When a neutral Sn monovacancy (site 3 of 4) in Sn2GeSi5 in Cm (48-atom supercell, elemental reference states) is calculated with GGA-PBE (remark: doubtful: it includes the strain energy of another functional's geometry), the formation energy is 1.8 eV.
When the (111) surface of Ag (Fm-3m) is measured, the work function is 4.72 eV (fcc, (111) face, photoelectric measurement). We ran GGA-PBEsol on the (111) facet of elemental silver in Fm-3m (slab thickness = 14.0 Å) and found that its work function is 4.6 eV.
We ran GGA-PBEsol on a neutral H monovacancy (next to 1 Ca, 1 H and 2 Mg) in CaMg3H8 in Immm (supercell of 24 atoms) and found that its net spin moment of the cell is 1 μB and its largest spin moment on one atom is 0.071 μB.
When Ni (Fm-3m) is measured, the mean surface energy is 2.28 J/m². We ran PET-OMat-S (machine-learned potential) on the (111) facet of gamma-nickel (slab thickness = 8.0 Å) and found that its surface energy is 2.0 J/m².